Formula & Symmetry & Case & Theory & Result & measured \\
\hline
ramsdellite TiO2 & Pnma & +2.4% biaxial strain in the (100) plane & DFT-r2SCAN & calculated smallest direct gap 2.972 eV & unstrained TiO2 (anatase, I41/amd): smallest direct gap = 3.98 eV (experiment quoted from earlier work) \\
rhombohedral Ga3AlBAs5 & R3m, rhombohedral & - & DFT-HSE06 & calculated band gap 0.78 eV & - \\